hybrid DFT (HSE06) predicts that Mg3ZnO4 in R-3m (-0.5% uniaxial strain along [0001]) has a calculated band gap of 5.2 eV. PBEsol+DMFT predicts that Ir2PtNi in I-4m2, no. 119 (ε_biax = +1.5% in the (001) plane, all other strains zero) has a largest lasting moment of a d shell in the paramagnet of 0.231 μB, a largest instantaneous moment of a d shell of 1.064 μB and a mass enhancement of the quasiparticles of 1.316. SG4 gives RbCaSbI6 in P312, no. 149 (remark: doubtful) a hole mass (harmonic mean over directions) of 5.236 m_e. optB88-vdW predicts that Li2HfCl6 in R-3 (-1% uniaxial strain along [11-20]) has a volume of 22 Å³ per atom. DFT-PBEsol predicts that Hg2ZnSSe2 in P3m1, no. 156 (remark: without LO-TO splitting) has a top optical phonon of 312 cm⁻¹. DFT-PBEsol gives PbTe2 in I4/mcm, no. 140 (shear strain of +2.25% between the [110] and [001] directions) (remark: without LO-TO splitting) a top optical phonon of 167 cm⁻¹. DFT-PBEsol predicts that Pb2Sn2SeTe3 in R3m, no. 160 ((0001) biaxial strain, ε = +0.5%) has an energy relative to the unstrained cell of 0.319 meV/atom and a mean in-plane stress, positive in tension of 0.328 GPa. hybrid DFT (HSE06) gives TiZr3Nb2N6 in P-6m2, no. 187 a calculated band gap of 0.0 eV. DFT-PBEsol gives CdMg3ZnS2Te3 in Cm (-2.4% biaxial strain in the (001) plane, other dimensions held) (remark: doubtful) a static permittivity of 9. DFT-PBEsol predicts that Zr6GaSi in P-6m2, no. 187 has a density of states within about 0.2 eV of the Fermi level of 0.637 states/eV per atom. DFT-PBEsol gives Cd2BeSeTe2 in P3m1, no. 156 a lowest optical phonon at the zone centre (negative if imaginary) of 26.54 cm⁻¹, a mean lattice thermal conductivity at 300 K of 4.095 W/(m K), a lattice thermal conductivity across the c axis at 300 K of 4.403 W/(m K) and a mean lattice thermal conductivity at 300 K with a single isotope of each element of 4.192 W/(m K). DFT (r2SCAN) predicts that InGa3P3Bi in R3m has a volume of 24 Å³ per atom. DFT-PBEsol predicts that SrMgScPt2 in I-4m2, no. 119 has a volume of 22 Å³ per atom. r2SCAN+D3(BJ) gives BiSbSe2Te in P2_1/m, no. 11 (at 2 GPa) (remark: without LO-TO splitting) a top optical phonon of 192 cm⁻¹. Experimentally, BiSbSe2Te (alloy, R-3m) at ambient pressure has a highest zone-centre phonon of 186.6 cm⁻¹ (5 K, Raman). r2SCAN+SOC gives La3ScO in Pm-3m, no. 221 a volume of 27 Å³ per atom. TASK gives aluminum thiophosphate in I-4, no. 82 (ε_biax = -3% in the (001) plane, all other strains zero) a calculated smallest direct gap of 3.645 eV.